First-principles data

At the BLYP level, the (010) surface of monoclinic Li2ZrO3 [C2/c] (13.6 Å film) shows a computed minimum direct band gap of 2.936 eV. In the lab, bulk Li2ZrO3 (C2/c) shows a smallest direct gap of 5.5 eV (powder, UV-vis diffuse reflectance).
According to DFT-LDA, silver tetrachloroaluminate [P-1] has an electron effective mass of 0.37 m0.
At the HSE level, a two-dimensional crystal of thorium tritelluride [P21/m] (1 layer) shows a valence band maximum below the vacuum level of 5.96 eV.
At the GGA-PBEsol level, W-site Mo in WHfO4 [Cmmm] (1 in 4) shows an energy of substitution of -0.75 eV.